[N12] Hf4Fe2IrRh (P4/mmm): magnetic moment = 0.21 μ_B/atom
[PBEsol] cubic perovskite TlNiF3 (Pm-3m), (110)-plane biaxial strain: -2%: magnetic moment = 0.00 μ_B/atom [observed: unstrained TlNiF3 (6H, P63/mmc): saturation moment per atom 0.084 μB (77 K)]
[r2SCAN] CoNi4Al5 (P3m1), -3.6% biaxial strain parallel to (0001), zero out-of-plane strain: magnetic moment = 0.18 μ_B/atom
[r2SCAN] NiCo5Ge3 (P63/mcm), 6 GPa: magnetic moment = 0.29 μ_B/atom
[r2SCAN] NbMoPt6 (P4/mmm), -1.5% biaxial strain in the (001) plane: magnetic moment = 0.38 μ_B/atom
[PBEsol] CuAgBiF8 (Cm), -1.5% uniaxial strain along [100]: magnetic moment = 0.09 μ_B/atom
[HSE06] Sc4RhCo2Hg (R-3m), (0001)-plane biaxial strain: -1.2%: magnetic moment = 0.33 μ_B/atom
[PBEsol] V5Te4 (I4/m): magnetic moment = 0.05 μ_B/atom
[r2SCAN] CoAg2Cu3 (P3m1): magnetic moment = 0.32 μ_B/atom
[r2SCAN+rVV10] IrCo6Pt (P-6m2): magnetic moment = 1.57 μ_B/atom
[PBEsol] MnRh2Pb4 (P4/mmm) (remark: not the ground state): magnetic moment = 0.00 μ_B/atom
[PBEsol] TaMnRh2 (P4/mmm): magnetic moment = 0.98 μ_B/atom
[TASK] Co6PtGe4 (P3m1), (0001)-plane biaxial strain: -1.5%: magnetic moment = 0.59 μ_B/atom
[PBEsol] UAu2 (Cmcm): magnetic moment = 0.87 μ_B/atom
[PBEsol] HfCo2Sn (P42/mmc), spins alternating (110) planes (remark: doubtful): magnetic moment = 0.00 μ_B/atom [observed: HfCo2Sn (Fm-3m): saturation moment per atom 0.3875 μB]
[LDA] NpPt2 (Fd-3m): magnetic moment = 1.30 μ_B/atom
[PBEsol+U] BaAl2V2O8 (P-3), on the lattice of BaAl2Zr2O8: magnetic moment = 0.15 μ_B/atom
[r2SCAN] full-Heusler DyPd2Pb: magnetic moment = 1.21 μ_B/atom
[HSE06] MnCu2Zn (P4/mmm), (001)-plane biaxial strain: -0.5%: magnetic moment = 0.00 μ_B/atom
[r2SCAN] Mn4C2PSe (P-6m2): magnetic moment = 1.31 μ_B/atom
[r2SCAN-L] Nb4CrFe3 (P4/mmm): magnetic moment = 0.30 μ_B/atom
[r2SCAN] PbRuO3 (Pnma), 2 GPa: magnetic moment = 0.39 μ_B/atom
[PBEsol] RuCoPbO6 (P312), -0.75% uniaxial strain along [0001]: magnetic moment = 0.11 μ_B/atom
[r2SCAN] PdNi2Zn (P4/mmm), on the lattice of PdNi2Al: magnetic moment = 0.33 μ_B/atom
[PBEsol] Cr2Ti3O8 (C2/m), on the lattice of Cu2Ti3O8: magnetic moment = 0.59 μ_B/atom
[LDA] Li2MoF6 (P312), -1.5% biaxial strain parallel to (0001), zero out-of-plane strain: magnetic moment = 0.22 μ_B/atom
[PBEsol] L12 FePd3, 2.5 GPa: magnetic moment = 1.08 μ_B/atom [observed: FePd3 (Cu3Au type, Pm-3m) at ambient pressure: saturation moment per atom 1 μB (approximate value)]
[LDA] CuAu-I-type PtMn, (100)-plane biaxial strain: +3%: magnetic moment = 0.00 μ_B/atom
[HSE06] ordered MnSi0.5Ge0.5 (P21), (001)-plane biaxial strain: +0.8%: magnetic moment = 1.23 μ_B/atom [observed: unstrained MnSi0.5Ge0.5 (alloy, B20 cubic chiral, P213): saturation moment per atom 0.5 μB (high-field magnetization)]
[PBEsol] Mn6ZnGeN2 (P4/mmm): magnetic moment = 0.58 μ_B/atom
[LDA] V4ZrS10 (P-3m1), -2% biaxial strain in the (0001) plane: magnetic moment = 0.01 μ_B/atom
[r2SCAN] Li2MnZrSe4 (P2/m), antiferromagnetic order between adjacent (001) planes: magnetic moment = 0.00 μ_B/atom